Q: What does PBE+D3(BJ) give for a sheet of LiO4I in I41/a (4 layers)?
A: The conduction-band effective mass is 0.72 m_e.

Task: estimate the r²SCAN+rVV10 result for Se-site Sb (SbSe) (site 3 of 3) in trigonal ordered SnSe₁.₇₅S₀.₂₅ in P3m1 (1 out of 21) (remark: doubtful: it includes the strain energy of another functional's geometry).
Answer: substitution energy E_sub 1.91 eV

Task: estimate the SCAN result for TiRuO4 in P-421m (remark: doubtful: it includes the strain energy of another functional's geometry).
Answer: ΔE_f -2.25 eV/atom

Task: estimate the DFT (PBE) result for the (100) surface of FeB-type TiSi in Pnma (13.1 Å film).
Answer: WF 2.95 eV

Task: estimate the DFT (PBE) result for a neutral Ga-on-In antisite (GaIn) in trigonal In₂GaB₃N₃P₃ in P31m (relative to the pure elements, supercell of 36 atoms).
Answer: ΔE_f -0.94 eV

Q: What does DFT (LDA) give for monoclinic W₂Mo₂Se₇Te in Pm?
A: The directionally averaged hole effective mass (harmonic mean) is 0.929 m_e.

Task: estimate the DFT (PBE) result for hexagonal NbSe₂ in P6₃/mmc.
Answer: density of states within about 0.2 eV of the Fermi energy 0.852 states/eV per atom

Q: What does PET-OMat-S (machine-learned potential) give for Hf-site Sc (ScHf) in trigonal HfTaNbC₃ in P3̄m1 (1 out of 6)?
A: The substitution energy E_sub is 0.67 eV.

Task: estimate the DFT (PBE) result for monoclinic HfZr₄CN₄ in Cm.
Answer: density of states within about 0.4 eV of the Fermi energy 0.292 states/eV per atom

Q: What does DFT (PBE) give for Ti-site W (WTi) in anti-CdI2-type Ti₂O (5.56% W substitution)?
A: The lattice parameter a is 2.975 Å, the unit-cell parameter c is 4.821 Å, the mean distance between the dopant and its 3 nearest neighbours is 2.242 Å and the relative change in volume per atom is -0.020 %.

Task: estimate the DFT (PBEsol) result for a neutral missing Sb atom (VSb) in trigonal Al₃SbAs₂ in P3m1 (24 atoms per supercell) (remark: doubtful: the moment doesn't fit the electron count, so bands are partly filled on this k-mesh).
Answer: theoretical energy separation between the highest filled and lowest empty states 0.000 eV

Task: estimate the DFT (r2SCAN) result for tetragonal La₂Ni₂In(1 0 0) in P4/mbm (3.8 Å thick film).
Answer: surface energy γ 1.01 J m⁻²

Task: estimate the DFT (r2SCAN) result for the (010) surface of CsBaI3 in Pnma (7.9 Å film).
Answer: E_vac − E_CBM 1.73 eV

Task: estimate the DFT (PBEsol) result for a neutral Hf-on-Zr antisite (HfZr) in monoclinic HfZr₂Ti₂N₅ in C2/m (30 atoms per supercell).
Answer: density of states within about 0.4 eV of the Fermi energy 0.372 states/eV per atom

Q: What does DFT (PBEsol) give for monoclinic AlInB₆N₈ in Cm (remark: doubtful)?
A: The directionally averaged hole effective mass (harmonic mean) is 0.829 m_e.

Q: What does DFT (PBEsol) give for InGa4As5 in I-4?
A: The polycrystalline shear modulus in the Voigt-Reuss-Hill approximation is 38.09 GPa, the Hill Young's modulus E_H is 96.22 GPa, the elastic stiffness constant C11 is 110.7 GPa, the elastic stiffness constant C12 is 41.91 GPa and the elastic stiffness constant C13 is 50.18 GPa.

Task: estimate the hybrid DFT (HSE06) result for rhombohedral KScO₂ in R3̄m.
Answer: theoretical band gap 5.37 eV

Q: What does vdW-DF-C09 give for a neutral La-on-Y antisite (LaY) (site 1 of 2) in tetragonal LaY₃P₄ in I4/mmm (32 atoms per supercell)?
A: The density of states within about 0.4 eV of the Fermi energy is 0.137 states/eV per atom.

Task: estimate the PET-OMat-S (machine-learned potential) result for the (10-10) surface of wurtzite ZnO in P63mc (8.5 Å film).
Answer: surface energy γ 0.86 J m⁻²

Task: estimate the MACE-MPA-0 (machine-learned potential) result for monoclinic Mg₂Hf₂ZrTiO₁₀ in Cm.
Answer: mean atomic volume 13.2 Å³ per atom

Task: estimate the DFT (PBE) result for the (100) surface of RhIrO4 in Cmmm (9.6 Å film).
Answer: density of states within about 0.2 eV of the Fermi energy 0.727 states/eV per atom

In the lab, bulk Cs2SnCl6 (cubic vacancy-ordered perovskite, Fm-3m) shows an optical gap of 4.4 eV (powder, optical absorption).
Q: What does HSE06@PBE give for the (111) surface of vacancy-ordered double perovskite Cs2SnCl6 in Fm-3m (17.9 Å film)?
A: The theoretical minimum direct band gap is 4.101 eV.

Task: estimate the DFT (PBE) result for an atomically thin sheet of trigonal ScGe₂SbSe₅ in P3m1 (2L) (remark: doubtful).
Answer: WF 6.21 eV

Task: estimate the DFT (PBEsol) result for monoclinic Ta₃Co₈Al in C2/m.
Answer: density of states within about 0.4 eV of the Fermi energy 0.676 states/eV per atom

Task: estimate the DFT (PBEsol) result for the (11-20) surface of Na2Li2TeSe in R3m (9.4 Å film).
Answer: E_vac − E_CBM 2.22 eV

Q: What does DFT (PBE) give for a neutral missing In atom (VIn) (site 3 of 4) in monoclinic In₄Ga₃As₇ in Cm (relative to the pure elements, supercell of 42 atoms) (remark: doubtful: it includes the strain energy of another functional's geometry)?
A: The ΔE_f is 2.31 eV.

Task: estimate the SevenNet-0 (machine-learned potential) result for Al3PAs2 in I-4m2.
Answer: ΔE_f -0.54 eV/atom

Q: What does PBE+D3 give for trigonal ordered Cd₀.₅Hg₀.₅Te(112̄0) in P3m1 (11.5 Å thick film)?
A: The ionisation energy is 5.09 eV.

Task: estimate the PW91 result for antifluorite Mg₂Pb (remark: doubtful).
Answer: density of states within about 0.2 eV of the Fermi energy 0.104 states/eV per atom

Q: What does DFT (LDA) give for trigonal Nb₂CN in P3̄m1?
A: The density of states within about 0.2 eV of the Fermi energy is 0.422 states/eV per atom and the mean magnitude of the group velocity on the Fermi surface is 4.587 10⁵ m/s.

Task: estimate the SevenNet-l3i5 (machine-learned potential) result for MnCoPdNi in Pmmm.
Answer: polycrystalline shear modulus in the Voigt-Reuss-Hill approximation 64.76 GPa and Hill Young's modulus E_H 168.1 GPa

Task: estimate the DFT (PBEsol) result for monoclinic Ta₂TiVC₄(0 1 0) in C2/m (4.6 Å thick film).
Answer: density of states within about 0.2 eV of the Fermi energy 0.576 states/eV per atom